First-principles data

1. ordered Ti0.5Hf0.5 [R-3m, No. 166]: PET-OMAD-S (machine-learned potential) energy relative to the Pmm2 structure 88.60 meV/atom
2. wurtzite gallium nitride, under biaxial strain of +3.6% in the (0001) plane: PBEsol volume 12.1 Å³/atom [expt.: unstrained GaN (P63mc): volume = 11.52 Å³/atom (diffraction)]
3. SnGeSi2O8 [Pmmm, No. 47], uniaxial strain ∥ [010]: +1.5%: MACE-MPA-0 (machine-learned potential) volume 9.7 Å³/atom
4. Sc5AlN6 [P-3m1]: r²SCAN formation energy -2.03 eV/atom
5. ordered Na0.5Li0.5H [P4/mmm, No. 123]: PBE hole mass (harmonic mean over directions) 0.690 m_e
6. cobalt chromite [F-43m, No. 216], (111) plane strained biaxially by -2.25%, remaining dimensions unchanged: r²SCAN mean distance to the nearest neighbour 1.938 Å, shortest distance from Co to its first shell of neighbours 1.924 Å, longest distance from Co to its first shell of neighbours 1.934 Å
7. manganese disulfide [Pnma, No. 62], (001) plane strained biaxially by +1.6%, remaining dimensions unchanged: PBEsol mean distance to the nearest neighbour 2.268 Å, shortest distance from S to its first shell of neighbours 2.246 Å, longest distance from S to its first shell of neighbours 2.325 Å
8. NbRu2IrO8 [Cmm2], +2% uniaxial strain along [001]: SevenNet-l3i5 (machine-learned potential) energy relative to the unstrained cell 2.537 meV/atom, uniaxial stress, positive in tension 3.936 GPa
9. VSi5C6 [P-4m2, No. 115], uniaxial strain ∥ [001]: +2.25%: PET-OMAD-S (machine-learned potential) energy relative to the unstrained cell 4.531 meV/atom, uniaxial stress, positive in tension 6.219 GPa
10. InGa2Al2P5 [Imm2]: GFN1-xTB (tight binding) volume 22.6 Å³/atom
11. LiCa2Mg [Fm-3m], -1.5% biaxial strain in the (001) plane, other dimensions held: PBE density of states within about 0.2 eV of the Fermi level 1.089 states/eV per atom, mean Fermi velocity 4.332 10⁵ m/s, energy relative to the unstrained cell 2.195 meV/atom, mean in-plane stress, positive in tension -0.695 GPa
12. VWSe5 [Pmn21, No. 31], under 2.5 GPa: PBE lattice constant a 4.531 Å, lattice constant b 5.880 Å, lattice constant c 14.82 Å, density 5.297 g/cm³, mean distance to the nearest neighbour 2.305 Å, mean distance from the V site to its 6 nearest neighbours 2.624 Å
13. zinc-blende indium nitride: PW91 Vickers hardness (empirical estimate) 7.994 GPa, longitudinal speed of sound in a polycrystal 5.388 km/s, transverse speed of sound in a polycrystal 2.810 km/s, elastic Debye temperature 371.8 K [expt.: InN (P63mc): Vickers hardness = 11.2 GPa, Debye temperature = 660 K (calorimetric, fit over narrow temperature range, heat capacity Debye fit)]
14. Zn3SiO5 [P4/nmm, No. 129]: MACE-MPA-0 (machine-learned potential) shear modulus (Hill average) 51.89 GPa, Young's modulus (Hill average) 139.3 GPa, elastic constant C11 215.6 GPa, elastic constant C12 101.7 GPa, elastic constant C13 115.5 GPa, elastic constant C33 234.2 GPa
15. fcc cobalt, uniaxial strain ∥ [110]: -1%: PW91 magnetic moment 1.61 μB/atom [expt.: unstrained Co (fcc, Fm-3m): saturation moment per atom = 1.8 μB]
16. Ba2YCu3O8 [P4/mmm, No. 123], under biaxial strain of -3% in the (001) plane: r²SCAN volume 11.8 Å³/atom